We ran PBE+D3 on Au₃Cu(111) surface (Pm3̄m) (6.9 Å thick) (remark: doubtful: it includes the strain energy of another functional's geometry) and found that its E_surf is 1.64 J/m². We ran GLLB-SC on wurtzite GaN(101̄0) surface (P6₃mc) (5.6 Å thick) and found that its calculated band gap E_g is 3.52 eV. In experiments on bulk GaN (wurtzite, P63mc), the band gap is 3.4 eV (optical). We ran PBE+D3(BJ) on a nanosheet of Bi₂Te₃ (R3̄m) (1 layer thick) and found that its cleavage energy E_cl is 0.46 J/m². We ran GGA-PBE on Ag4AlIn3 (P-6m2) (remark: doubtful) and found that its energy of mixing ΔE_mix (reference states: AgAl and AgIn, both in space group P6̄m2) is 22.31 meV/atom. When Ta3Nb4W (Pmmm) is calculated with r²SCAN, the atomic volume is 17.7 Å³ per atom. We ran GGA-PBE on the (111) surface of NiSi2 (Fm-3m) (18.7 Å film) (remark: doubtful: it includes the strain energy of another functional's geometry) and found that its E_surf is 1.01 J/m². When anti-CdI2-type Ta₂C is calculated with GGA-PBE, the D(E) averaged from about 0.2 eV below to about 0.2 eV above E_F is 0.232 states/eV per atom and the average v_F is 4.225 10⁵ m/s. We ran GGA-PBE on CoNiSi₄(101) surface (P4/mmm) (12.3 Å thick) (remark: doubtful: it includes the strain energy of another functional's geometry) and found that its E_surf is 1.31 J/m². We ran RPBE on a neutral Ta vacancy in K2TaNbO6 (Fm-3m) (40-atom cell, from the pure elements) (remark: doubtful: it includes the strain energy of another functional's geometry) and found that its E_f is 16.71 eV. We ran GGA-PBEsol on GaAlN₂(100) surface (P4̄m2) (4.7 Å thick) and found that its avg. NN distance r_NN is 1.849 Å, its slab thickness d between the centres of the outermost atoms is 3.223 Å and its min. internuclear distance is 1.794 Å. When NaLiSe (F-43m) is calculated with GGA-PBE, the electron effective mass is 0.26 m_0. When neutral interstitial nitrogen in Y₂Sc₃AlN₆ (C2/m) (supercell of 36 atoms) is calculated with PBE0 (remark: doubtful: the step to a band edge, which was taken from another method's bands, may not hold here), the calculated energy of the lowest unoccupied state relative to the highest occupied state is 0.000 eV. When the (11-20) surface of InGaNAs (P3m1) (3.8 Å film) is calculated with DFT-LDA, the ionisation energy is 5.58 eV. When HfSnPt₂S₈ (C2/m) is calculated with rev-vdW-DF2 (remark: doubtful: it includes the strain energy of another functional's geometry), the E_f is -0.74 eV/atom. When Li₂TaNbO₆(112̄0) surface (R3̄) (10.3 Å thick) is calculated with HSE06@PBE, the ionisation energy is 8.18 eV. We ran r²SCAN on the neutral magnesium vacancy (site 2 of 2) in Mg₂CdZn₂O₅ (Cm) (30-atom supercell, elemental reference states) and found that its E_f is 8.93 eV.